DFT results

Crystal  Space group  Case  Theory  Remark  Result  experiment
Hf3 Si8 Ti3 W2  Pm, no. 6  Ni(Si) (site 8 of 8), 1 out of 16  r2SCAN meta-GGA  doubtful: the cell may not be fully relaxed  near-Fermi-level density of states (DOS, window half-width ≈ 0.4 eV) 0.459 states/eV per atom  -
BaMn2Sn2  I4/mmm  neutral Ba vacancy, 25-atom cell  r2SCAN meta-GGA  -  near-Fermi-level density of states (DOS, window half-width ≈ 0.4 eV) 0.345 states/eV per atom; total spin magnetic moment of the cell 0.000 μB; max. atomic spin moment ms 3.969 μB  -
As1 F1 Mg1 O4 Pb1  C2/c, no. 15  -  SevenNet-l3i5 (machine-learned potential)  -  enthalpy of formation -1.9 eV/atom  -
palmierite-type strontium orthovanadate  -  Ce(Sr) (6-fold site), 1 out of 6  DFT (PBEsol)  -  calculated largest gap near EF 3.564 eV; calculated energy gap between occupied and unoccupied states 0.000 eV  undoped Sr3V2O8 (R-3m): band gap 3.45 eV (powder, 295 K, UV-visible diffuse reflectance)
C6 Hf3 Nb2 Ta1(010) slab  C2/m, no. 12  4.8 Å thick film  r2SCAN+SOC  -  work function φ 3.7 eV  -
Cu2 Pt3  P-3m1, no. 164  -  HSE06 hybrid DFT  -  calculated bandgap energy 0.0 eV  -
Ni2 Pd1 Si4  R-3m, no. 166  -  HSE06 hybrid DFT  doubtful: it includes the strain energy of another functional's geometry  enthalpy of formation -0.5 eV/atom  -
Ag2 Ca3 F8  P2/m, no. 10  -  vdW-DF3-opt1  -  electron effective mass m* 0.89 m₀  -
Mg1 Mo1 Pd6  P4/mmm, no. 123  Cu(Pd) (next to 4 Mo and 8 Pd), 1 out of 24  BEEF-vdW  doubtful: it includes the strain energy of another functional's geometry  substitutional energy 0.3 eV  -
BaInTeO6  P312  -  MS0  -  near-Fermi-level density of states (DOS, window half-width ≈ 0.2 eV) 1.020 states/eV per atom  -
Sr3Al2Ge4  C2/m  (110) surface, 11.8 Å film  r2SCAN+D3(BJ)  -  specific surface energy 0.9 J/m²  -
La4 Pd1 Rh1(101) slab  P4/mcc, no. 124  4.7 Å thick film  r2SCAN+SOC  -  near-Fermi-level density of states (DOS, window half-width ≈ 0.2 eV) 0.983 states/eV per atom  -
Cd1 Hg3 Se4  I-42m, no. 121  Ga(Cd), 1 out of 4  DFT-LDA  doubtful: it includes the strain energy of another functional's geometry  substitutional energy 0.2 eV  -
magnesium carbodiimide (MgCN2)  I-42d, no. 122  -  DFT (PBEsol)  -  calculated largest gap near EF 4.069 eV; calculated energy gap between occupied and unoccupied states 4.069 eV  -
Co2 Cu2 Ni3(100) slab  I4mm, no. 107  6.1 Å thick film  EAM (force field)  -  specific surface energy 2.0 J/m²  -
Pt1 Ru5  P-6m2, no. 187  -  PET-OMAD-S (machine-learned potential)  -  volume per atom 14 Å³ per atom  -
Ba1 S1 Se2  P-421m, no. 113  Ca(Ba), 1 out of 8  HSE06 hybrid DFT  doubtful: it includes the strain energy of another functional's geometry  substitutional energy 0.9 eV  -
zinc metatitanate (ZnTiO3)  Cmc21, no. 36  -  DFT (PBEsol)  -  bulk modulus B 160 GPa  -
IrN2  P21/c  Nb substituting for Ir, 12.5% Nb  vdW-DF3-opt1  -  calculated energy gap between occupied and unoccupied states 0.139 eV  -
Al6 Cu1 Ir1  P4/mmm, no. 123  Co(Cu), 1 out of 4  HSE06 hybrid DFT  -  near-Fermi-level density of states (DOS, window half-width ≈ 0.4 eV) 0.330 states/eV per atom  -
Mg5Y6Bi  Immm  neutral Bi-on-Mg antisite (site 1 of 3), 24-atom cell  r2SCAN meta-GGA  -  near-Fermi-level density of states (DOS, window half-width ≈ 0.4 eV) 0.677 states/eV per atom  -
Ca1 Cu1 Ga2 Pt1(100) slab  I-4m2, no. 119  6.2 Å thick film  HSE06 hybrid DFT  -  calculated bandgap energy 0.0 eV  -
Al1 Mg3 Pd4  I4/mmm, no. 139  neutral V(Mg) (14-fold site), 32-site supercell, all Δμ = 0 relative to the elemental phases  BEEF-vdW  doubtful: it includes the strain energy of another functional's geometry  defect formation enthalpy ΔHf 1.7 eV  -
orange mercury diiodide  I41/amd, no. 141  two-dimensional structure, number of layers: 2  HSE06+D3  -  calculated minimum direct band gap 2.547 eV  bulk HgI2 (P42/nmc): band gap 2.13 eV